## N1 Ti3 Zn2 (P4132)
r²SCAN+rVV10 results
bulk modulus: 159 GPa

## TlCuThSe3 (Cmcm)
DFT (r2SCAN) results
remark: no self-trapped carrier was found
hole self-trapping energy: 0.00 eV

## As6 Ni1 Rh1 (C2/m)
a learned potential, on slabs that it relaxed and DFT didn't results
mean surface energy of the equilibrium shape, from slabs that a learned potential relaxed and DFT didn't: 1.22 J/m²
share of the equilibrium shape on its main form of face, from slabs that a learned potential relaxed and DFT didn't: 14 %
flatness of the equilibrium shape, from slabs that a learned potential relaxed and DFT didn't: 1.01
elongation of the equilibrium shape, from slabs that a learned potential relaxed and DFT didn't: 1.01
sphericity of the equilibrium shape, from slabs that a learned potential relaxed and DFT didn't: 0.96

## Fe1 I3 Zr3 (P21/m)
r²SCAN+rVV10 results
bulk modulus: 25 GPa

## MgZrBi (P4/nmm), (001) surface
the study of adsorption in HSE06+D4 (starting from r²SCAN's structures) results
adsorption energy of CO by HSE06+D4: -0.62 eV

## Sn2 Te3 Tl1 (P-3m1)
DFT (r2SCAN) results
shear modulus: 14 GPa
Young's modulus: 36 GPa

## Ag1 K2 S4 V1 (Fddd)
DFT (r2SCAN) results
density: 2.87 g/cm³
energy above competing phases: -9 meV/atom
cohesive energy: 3.74 eV/atom

## Ba1 Pt5 Si2(001) surface (Immm)
DFT (r2SCAN) results
surface energy: 1.09 J/m²

## HoCrO4 (I41/amd)
r²SCAN+U results
volume: 12.9 Å³ per atom
expt.: volume 13.21 Å³/atom (diffraction)

## Al1 O4 P1 (P21)
hybrid DFT (HSE06) results
calculated least direct gap: 7.54 eV

## FePd8 (I4/mmm)
DFT (r2SCAN) results
energy of the cheapest swap of two unlike atoms: 0.35 eV

## Pt4 Si4 Sr1(001) surface (I422)
DFT (r2SCAN) results
surface energy: 1.10 J/m²

## Ge1 In1 Na1 Se4 (P21/c)
r²SCAN+rVV10, without spin-orbit coupling, over all directions results
electron effective mass: 0.29 electron masses

## ordered GeTe0.75Se0.25 (R3m)
r²SCAN+rVV10 results
volume: 26.4 Å³ per atom

## In1 K1 O2 (R-3m), gap: HSE06, wavelength: 589, thickness: 500
r²SCAN with independent particles and HSE06's gap, at 589 nm results
refractive index at 589 nm, if that lies below the direct gap: 1.90
birefringence at 589 nm, if that lies below the direct gap: 0.081

## Bi1 O7 Ru2 (I212121)
DFT (r2SCAN) results
largest atomic moment: 1.12 μB
magnetisation: 0.00 T
size of the spin polarisation at Fermi level: 0.00 %
lead of parallel spins over the best other order: -63 meV per magnetic atom